Q: What does PET-OMat-S (machine-learned potential) give for ScPd₂InGa₂ in P3̄m1?
A: The elastic constant C44 is 10.70 GPa, the Poisson's ratio (Hill average) is 0.386, the longitudinal speed of sound in a polycrystal is 3.864 km/s, the transverse speed of sound in a polycrystal is 1.666 km/s and the elastic Debye temperature is 214.4 K.

Task: estimate the HSE result for La₄LuSc₃O₁₂ in P1̄.
Answer: mean distance from Sc to its 6 nearest neighbours 2.115 Å

Q: What does MACE-MPA-0+D3(BJ) (machine-learned potential) give for LaPtI in P3̄m1 (under biaxial strain of +1.5% in the (0001) plane)?
A: The energy relative to the unstrained cell is 2.980 meV/atom and the mean in-plane stress, positive in tension is 1.001 GPa.

Task: estimate the TASK result for Mg₂CuInSe₄ in I4̄2m (at the lattice parameters of Mg₂CuGaSe₄).
Answer: calculated band gap 1.88 eV

Q: What does GGA-PBEsol give for 8H-zinc monosulfide (under biaxial strain of -0.8% in the (112̄0) plane)?
A: The volume is 19.0 Å³/atom.
When unstrained ZnS (8-layer polytype, P63mc) is measured, the volume is 19.71 Å³/atom (diffraction).

Task: estimate the DFT-LDA result for Y2Ge2O7 in C2/m (-1% biaxial strain in the (001) plane).
Answer: calculated band gap 4.30 eV

Q: What does DFT-LDA give for La₂OSe₂ in Ibam?
A: The volume is 23.2 Å³/atom.

Q: What does GGA-PBEsol give for CsNaCdS₂ in I4̄m2?
A: The energy of formation is -0.96 eV/atom.